* Ru2Pd4NiPtGe4 (I-42m): r2SCAN enthalpy of formation -0.28 eV/atom
* Sc4InN5 (Immm): r2SCAN enthalpy of formation -1.72 eV/atom
* YTaGe (P4/nmm): PET-OMat-S (machine-learned potential) enthalpy of formation -0.61 eV/atom
* Hg4MgZnSeTe5 (Cm): LDA (remark: doubtful: it includes the strain energy of another functional's geometry) enthalpy of formation -0.25 eV/atom
* In7N2P4As (R3m): r2SCAN enthalpy of formation -0.13 eV/atom
* PdAuIn4 (P4/mmm): WC enthalpy of formation -0.28 eV/atom
* FeOsRhGe (F-43m): MS-PBEl enthalpy of formation -0.14 eV/atom
* VPt2 (Cmcm): HSE06 enthalpy of formation -0.58 eV/atom [measured: VPt2 (Immm): formation enthalpy -111.6 kJ/mol (direct synthesis calorimetry at 1473 K)]
* CaRuO4 (I4_1/a): AM05 (remark: doubtful: it includes the strain energy of another functional's geometry) enthalpy of formation -1.55 eV/atom
* In4NPAs2 (Amm2): vdW-DF (remark: doubtful: it includes the strain energy of another functional's geometry) enthalpy of formation -0.02 eV/atom
* La4Te3SeCl4 (Fmm2): r2SCAN (remark: doubtful: it includes the strain energy of another functional's geometry) enthalpy of formation -2.26 eV/atom
* LiNCO (Cmcm): r2SCAN+D3(BJ) enthalpy of formation -0.32 eV/atom
* RuIr7 (Fm-3m): HSE06 enthalpy of formation -0.01 eV/atom
* TaAu3 (P6_3/mmc): PBEsol enthalpy of formation 0.03 eV/atom
* Ti2MoCu (P4/mmm): rev-vdW-DF2 enthalpy of formation -0.15 eV/atom
* Au2Ag3 (Immm): HSE06 enthalpy of formation -0.06 eV/atom